DFT results

Formula	Symmetry	System	Functional	Remark	Static dielectric constant	experimental value
TaK2SbO6	Fm-3m, No. 225	-	GGA-PBEsol	-	20	-
ordered Ge0.5Si0.5O2	I41md, No. 109	-	GGA-PBEsol	-	13	-
HfO2 (hafnia)	P42/nmc, No. 137	(001)-plane biaxial strain: +0.5%	GGA-PBEsol	-	79	HfO2 (phase not stated): static permittivity = 25 (gate dielectric)
ScInN2	P3m1	-	GGA-PBE	-	13	-
ordered Mg0.5Zn0.5O	P4/mmm, No. 123	[100] axis strained uniaxially by -1%	DFT-LDA	-	15	-
ilmenite-type MgGeO3	R-3	-	GGA-PBE	-	11	MgGeO3 (Pbca): static permittivity = 6.8 (polycrystal, microwave dielectric measurement)
ordered CsCl0.5I0.5	R-3m, No. 166	-	DFT-LDA	-	5	-
TiGeO4	Cmmm, No. 65	(001)-plane biaxial strain: -0.8%	GGA-PBE	doubtful	103	-
anatase TiO2	I41/amd	+2% biaxial strain in the (001) plane, other dimensions held	r2SCAN+D3(BJ)	-	95	unstrained TiO2 (anatase, I41/amd): static permittivity = 31
ordered Sc0.5Al0.5N	P4/mmm, No. 123	-	GGA-PBEsol	doubtful	67	-
AlCoO3	R-3, No. 148	-	GGA-PBEsol	doubtful	13	-
tetragonal PTO	P4mm, No. 99	-	GGA-PBEsol	doubtful	78	static permittivity = 200 (ceramic, approximate)
α-gallium(III) nitride	-	(11-20)-plane biaxial strain: +2.4%	GGA-PBE	doubtful	12	unstrained GaN (P63mc): static permittivity = 9 (300 K)
willemite-II silicon nitride	-	-	GGA-PBEsol	-	9	Si3N4 (phase not stated): static permittivity = 7.4
Ba4PdO6	R-3c	-	GGA-PBE	doubtful	22	-
WSSe	P-6m2	at 4.5 GPa	PBE+D3(BJ)	-	14	-
GeS2 (germanium(IV) sulfide)	P42/nmc, No. 137	-	PBE+D3(BJ)	doubtful	9	-
K3Mo2O7I	P63/mmc	on the lattice of K3Mo2O7Br	GGA-PBEsol	-	9	-
Ba2SnTiO6	Fm-3m	-	GGA-PBEsol	-	30	-
LiTaO3 (lithium tantalate)	Cmcm, No. 63	-	GGA-PBEsol	-	8	LiTaO3 (R3c): static permittivity = 44 (single crystal, SAW substrate)
S (sulphur)	P3221, No. 154	external pressure of 3 GPa	PBE+D3(BJ)	-	9	S (Fddd) at ambient pressure: static permittivity = 4 (293 K, mean value)
Zn3SSe2	P3m1	+1% uniaxial strain along [1-100], other dimensions held	GGA-PBEsol	doubtful	10	-
SiO2	C2	-	GGA-PBEsol	-	3	SiO2 (amorphous, vitreous silica): static permittivity = 3.8 (293 K)
delafossite AlAuO2	R-3m, No. 166	-	GGA-PBE	-	13	-